Computed values

| Compound | Symmetry | Case | Method | Volume [Å³/atom] | experimental value |
|---|---|---|---|---|---|
| Sn3P4 | P-43m | - | GGA-PBEsol | 24 | - |
| ordered Mg0.75Cd0.25S | P-43m | -1.5% axial strain in the [001] direction | PET-OMAD-S (machine-learned potential) | 23 | - |
| ordered In0.5Ga0.5As0.5P0.5 | Cc | - | r²SCAN | 24 | - |
| CaC4Se4 | I4_1/amd | - | r2SCAN+D3(BJ) | 27 | - |
| HfNbInC | P-3m1 | - | r²SCAN | 17 | - |
| Cd5ZnSe4Te2 | P3m1 | - | r2SCAN+rVV10 | 29 | - |
| NiV | Pm-3m | - | r2SCAN+rVV10 | 12 | - |
| Al5Sb3As2 | Cm | - | BEEF-vdW | 28 | - |
| BeZn3Se2Te2 | Pmm2 | - | HSE | 24 | - |
| alpha-CdSO4 | Pmn21 | - | r²SCAN | 12 | volume = 12.12 Å³/atom (diffraction) |
| CaPbSe2 | Cmmm | - | rev-vdW-DF2 | 29 | - |
| CdAlSbO | Cm | - | MACE-MPA-0 (machine-learned potential) | 23 | - |
| ordered ScTe0.5S0.5 | R3m | - | PET-OMat-S (machine-learned potential) | 21 | - |
| BaLu2O4 | Cmcm | - | GGA-PBEsol | 15 | - |
| KClF6 | R-3 | +0.75% uniaxial strain along [11-20] | r²SCAN | 14 | - |
| HfCdZn4 | P4/mmm | - | GGA-PBEsol | 16 | - |
| ordered In0.75Ga0.25As0.5Sb0.5 | Pmm2 | - | PET-OMAD-S (machine-learned potential) | 30 | - |
| ZnIn4P4Se | R3m | - | r²SCAN | 25 | - |
| Hg4SSe2Te | R3m | - | rev-vdW-DF2 | 31 | - |
| YAgSe2 | C2/m | -0.5% biaxial strain in the (010) plane | LDA | 24 | - |
| Ca6SeS5 | C2/m | - | r2SCAN+D3(BJ)-ATM | 23 | - |
| Cs4TlICl4 | I4/m | - | r2SCAN+SOC | 44 | - |
| Cr4IrRh3 | I4/mmm | - | LDA | 12 | - |
| K2PbSb2 | Ibam | - | vdW-DF2 | 45 | - |